Simulation summary

Within r²SCAN, ScTi [P-6m2] (1 + 1 superlattice) is found to have a density of states within about 0.4 eV of the Fermi energy of 1.306 states/eV per atom, a ħω_p (directional average) of 3.442 eV, a bare in-plane plasma frequency ωp,ab of 3.313 eV, a Drude plasma energy ħω_p along the c axis of 3.686 eV, a product of resistivity and electron mean free path, averaged over directions of 11.05 10⁻¹⁶ Ω m² and a basal-plane ρλ of 12.65 10⁻¹⁶ Ω m².
AlB2-type ScB2 was studied in mBEEF, where its density of states within about 0.4 eV of the Fermi energy equals 0.274 states/eV per atom.
Within r²SCAN+SOC, YHfAg [P21/m] is found to have a density of states within about 0.4 eV of the Fermi energy of 0.778 states/eV per atom.
Si5C [P-6m2] (-2% uniaxial strain along [1-100]) was studied in HSEsol, where its density of states within about 0.4 eV of the Fermi energy equals 0.078 states/eV per atom, its E_strain equals 3.809 meV/atom and its uniaxial tensile stress (negative in compression) equals -3.437 GPa.
Within LDA, MnGa4 [Im-3m] (+2% biaxial strain in the (001) plane) is found to have a density of states within about 0.4 eV of the Fermi energy of 0.524 states/eV per atom and a largest single-site spin moment (m_max) of 0.884 Bohr magnetons. Measurements on MnGa4 (Im-3m) find an ordered moment of 0.8 μB (for Mn, at 1.5 K, by neutron powder diffraction, on a polycrystal).
Pd3PtAg4 [C222] was studied in HISS, where its density of states within about 0.4 eV of the Fermi energy equals 0.232 states/eV per atom and its alloy formation enthalpy from the I41/amd parent compounds PdAg and PtAg equals -0.415 meV/atom.
ordered Ba0.5Ca0.5Mg [C2/m] was studied in PBEsol, where its density of states within about 0.4 eV of the Fermi energy equals 0.897 states/eV per atom.
Within r²SCAN, Nb3VAu2 [P1] is found to have a density of states within about 0.4 eV of the Fermi energy of 0.898 states/eV per atom, a highest phonon frequency at q = 0 for the cell used in the calculation of 244.6 cm⁻¹ and an alloy formation enthalpy from the C2/m parent compounds V2Au and Nb2Au of 21.38 meV/atom.